DFT results

formula & space group & case & functional & remark & result & expt. \\
\hline
lithium borocarbide (LiBC) & No. 194 & - & optB86b-vdW & - & net magnetization 0.00 Bohr magnetons per atom & - \\
InGeTe₃ & No. 162 & - & Boltzmann equation in r2SCAN+rVV10 & - & relative coherence contribution to the lattice thermal conductivity at 300 K (BTE, r2SCAN) 5.89 %; κ_ph anisotropy ratio (max/min, 300 K, r2SCAN-BTE) 2.96; κ_lat along the lowest-conductivity axis (T = 300 K, r2SCAN+rVV10) 0.76 W/m-K; r2SCAN+vdW average phonon linewidth-to-frequency ratio at 300 K 2.7 %; mean κ_lat at T = 300 K obtained by solving the phonon Boltzmann equation with r2SCAN force constants 1.75 W/m-K & InGeTe3 (R-3): thermal conductivity 0.75 W/(m K) (polycrystal, 95% dense, 295 K, laser flash) \\
PbBi₂S₄ & No. 62 & - & AMSET without the carriers' screening of phonons (r2SCAN's bands fitted to HSE06's, with spin-orbit coupling) & - & electron mobility at 900 K (AMSET) 7 cm²/Vs; maximum n-type power factor at 900 K (AMSET) 3.2 μW/(cm K²); Seebeck coefficient calculated with AMSET at 900 K and an electron concentration of 10¹⁹ cm⁻³ -368 μV K⁻¹; maximum figure of merit zT under electron doping at 900 K using an assumed lattice thermal conductivity 0.25; electron drift mobility along the second-best axis at T = 900 K from AMSET 5 cm²/Vs; polar optical phonon scattering rate of electrons in the pure crystal at 900 K 329.3 per ps & - \\
BiNi₂InO₆ & No. 146 & - & r2SCAN+U & - & E_form -1.35 eV atom⁻¹ & - \\
Cd3Te2S & Cc & temperature: 300, mass of: S, mass: 127.6 & Boltzmann equation in r2SCAN, with S's mass set to 127.6 & - & orientation-averaged phonon thermal conductivity at 300 K from the Boltzmann transport equation using r²SCAN and a modified mass for one element 3.96 W/m-K; lattice thermal conductivity along the most conductive direction at 300 K (BTE, r2SCAN, atomic mass of one element changed) 4.11 W/m-K; smallest principal component of the lattice thermal conductivity tensor at 300 K from the Boltzmann transport equation with r²SCAN and a modified mass for one element 3.85 W/m-K; κ_L,max/κ_L,min at 300 K (r²SCAN, BTE, mass of one element modified) 1.07; direction-averaged κ_L at 300 K without isotope scattering (r2SCAN phonon BTE, modified atomic mass for one element) 3.99 W/m-K; mean relative phonon linewidth at 300 K (BTE, r2SCAN, one element's mass changed) 2.22 % & - \\
Ba₂AgTeO₆ & No. 87 & - & HSE06 & - & theoretical band gap 1.52 eV & - \\
kesterite-type Cu₂ZnSiTe₄ & - & - & a fit to the RPA's screening (on r2SCAN's bands) & - & range-separation parameter 1.19 Å⁻¹ & - \\
Ca5Ga6O14 & Cmc21 & - & r2SCAN & - & phonon mean free path at 50% cumulative lattice thermal conductivity at 300 K (BTE, r2SCAN) 27.5 nm; τ_4ph⁻¹/τ_tot⁻¹ for heat-carrying modes (r2SCAN-BTE, T = 300 K) 12.5 % & - \\
VO2(B) & C2/m & - & HSE06 & - & theoretical minimum vertical gap between the valence and conduction bands 1.36 eV & - \\
Rb₃GdBr₆ & No. 5 & - & r2SCAN & the magnetic order is undecided & net magnetization 0.70 Bohr magnetons per atom & - \\
Lu₃SeS₂ & No. 164 & - & PBEsol with the coupling to phonons & - & Sommerfeld coefficient 10.68 mJ/(mol K²) & - \\
Pb2MgUO6 & P21/c & - & r2SCAN & - & E_form -2.42 eV atom⁻¹ & - \\
NdMg₅Bi₄ & No. 164 & - & Meep, on r2SCAN & - & ER of the wire-grid polarizer (WGP) at 193 nm 9.2 dB; wire-grid polarizer transmittance at 193 nm 27 % & - \\
ThRh5P2 & Immm & - & r2SCAN, Reuss's bound at 300 K & - & r2SCAN Reuss-averaged bulk modulus at 300 K 202.3 GPa & - \\
defect chalcopyrite zinc gallium selenide & No. 82 & - & r2SCAN & - & Debye sound velocity 2.55 km/s; fastest elastic wave speed in any crystal direction 4.32 km/s; minimum acoustic velocity v_min over all propagation directions 1.82 km/s; longitudinal acoustic impedance of the polycrystalline aggregate 20.4 MRayl; Cahill minimum thermal conductivity κ_min at 300 K 0.55 W/m-K & - \\
Ag₂MgSiS₄ & No. 7 & - & DD-r2SCANH with spin-orbit coupling & - & theoretical band gap 3.76 eV & - \\